Simulation summary

A7 antimony, +1% (0001) biaxial strain by PBE+D3 -> strain energy E<sub>s</sub> 1.925 meV per atom, mean in-plane stress (negative in compression) 0.980 GPa
Ti<sub>2</sub>NBr (P-6m2) by PBE -> formation energy from the elements -0.81 eV per atom
In<sub>8</sub>Te<sub>4</sub>Se<sub>3</sub>S, atomically thin sheet, +3% in-plane biaxial strain by GLLB-SC -> orientationally averaged effective hole mass (harmonic average) 2.076 m_0
ZrW<sub>2</sub>HfSi<sub>4</sub> (Pmm2), pressure: 4 GPa by PET-OMat-S (machine-learned potential) -> mean atomic volume 16.1 Å³ per atom
LuTlSSe (R3m) by MACE-MPA-0 (machine-learned potential) -> C<sub>44</sub> 24.60 GPa, ν<sub>H</sub> 0.232, longitudinal sound velocity v<sub>l</sub> (polycrystalline) 3.139 km/s, transverse sound velocity v<sub>t</sub> of the polycrystalline aggregate 1.855 km/s, Debye temperature from elastic constants 203.8 K
Al<sub>3</sub>P<sub>2</sub>As (P3m1) by PBE -> G<sub>Hill</sub> 44.57 GPa, Hill-averaged Young's modulus 112.1 GPa, C<sub>11</sub> 144.9 GPa, C<sub>12</sub> 47.87 GPa, C<sub>13</sub> 38.88 GPa
orthorhombic tridymite (silica) (C222<sub>1</sub>), under uniaxial strain of +3% in the [010] direction, other dimensions fixed by PBE (remark: doubtful) -> orientationally averaged effective hole mass (harmonic average) 2.608 m_0
manganese phosphorus trisulfide (C2/m), (001) in-plane biaxial strain of +2.4%, no out-of-plane cell relaxation by optB88-vdW -> net spin moment 0.00 Bohr magnetons per atom
ZrSSe, atomically thin sheet by HSE06@PBE -> calculated electronic band gap 1.65 eV
Sr2TiRuO6 (P4/mmm) by PBE -> lattice constant a 3.931 Å, unit-cell edge length c 7.948 Å, ρ 5.680 g/cc, average nearest-neighbor distance 2.123 Å
ScTaMn<sub>4</sub> (P-6m2), +0.8% (0001) biaxial strain by r2SCAN+rVV10 -> electronic DOS in a window of about ±0.4 eV centered on the Fermi energy 1.203 states/eV per atom
In2AlP3 (I-4m2) by HSE06 -> calculated direct gap E<sub>g</sub>,dir 1.973 eV
scandium monotelluride (P6<sub>3</sub>mc) by PET-OMAD-S (machine-learned potential) -> relative energy E<sub>rel</sub> vs. the NiAs-type polymorph 518.9 meV per atom
Mn<sub>2</sub>SbCd (P-6m2) by PBE -> mean atomic volume 21.0 Å³ per atom
Ga6Se5S, sheet by HSE06@PBE (remark: doubtful) -> ionisation energy 6.33 eV
BP (Fmm2) by PBE+D2 -> mean atomic volume 15.6 Å³ per atom [experimental value: BP (F-43m): volume 11.68 Å³/atom (diffraction)]
MgTaNbO<sub>6</sub> (P-42<sub>1</sub>m), +3% (100) biaxial strain by PBEsol -> mean atomic volume 11.7 Å³ per atom
Sn2Si4C5Ge (Cm), +6.75% shear strain between [010] and [100] by PET-OMAD-S (machine-learned potential) -> strain energy E<sub>s</sub> 16.53 meV per atom, shear stress τ 5.825 GPa
PbSiCS, atomically thin sheet by PET-OMat-S (machine-learned potential) -> mean 2D Young's modulus 53.02 N/m
tungsten vanadium sulfide WVS4, nanosheet, isotropic in-plane strain of +1.6% by PBEsol -> electronic DOS in a window of about ±0.2 eV centered on the Fermi energy 0.467 states/eV per atom, strain energy E<sub>s</sub> 7.311 meV per atom, mean in-plane 2D stress (positive = tensile) 2.448 N/m
VMoN2 (P-6m2), -1.5% biaxial strain in the (0001) plane, other dimensions held by r²SCAN -> electronic DOS in a window of about ±0.2 eV centered on the Fermi energy 0.499 states/eV per atom, strain energy E<sub>s</sub> 11.14 meV per atom, mean in-plane stress (negative in compression) -12.84 GPa
LiBiGe2O6 (P4/mmm), at 12 GPa by HSE06+D3(BJ) -> calculated direct gap E<sub>g</sub>,dir 4.306 eV
4H-germanium, +1.5% (10-10) biaxial strain by GFN1-xTB (tight binding) -> strain energy E<sub>s</sub> 4.151 meV per atom, mean in-plane stress (negative in compression) 1.819 GPa
HfW2VSi4 (Pm) by LDA -> net spin moment 0.06 Bohr magnetons per atom
PtNiGe<sub>2</sub> (Pmn2<sub>1</sub>), sheared by +5.4% between the [010] and [001] axes by PBEsol -> calculated electronic band gap 0.00 eV
CoNiO<sub>2</sub> (P2/m), -1.2% (001) biaxial strain by LDA -> net spin moment 0.00 Bohr magnetons per atom
ScCo3C (Pm-3m) by PBE (remark: doubtful) -> electronic DOS in a window of about ±0.2 eV centered on the Fermi energy 0.383 states/eV per atom
tungsten mononitride (P6<sub>3</sub>mc), -2.4% (10-10) biaxial strain by PBE -> electronic DOS in a window of about ±0.2 eV centered on the Fermi energy 0.615 states/eV per atom, ⟨v<sub>F</sub>⟩ 4.104 10⁵ m/s
ruthenium monosilicide (F-43m) by PBE -> ΔE (vs. P213 phase) 919.8 meV per atom
copper aluminum oxide (P4mm) by AM05 (remark: doubtful) -> formation energy from the elements -1.29 eV per atom
LaSrAlTiO<sub>6</sub> (F-43m) by PBEsol -> formation energy from the elements -3.36 eV per atom
IrCu (P4/mmm) by PBE -> Debye temperature from elastic constants 300.1 K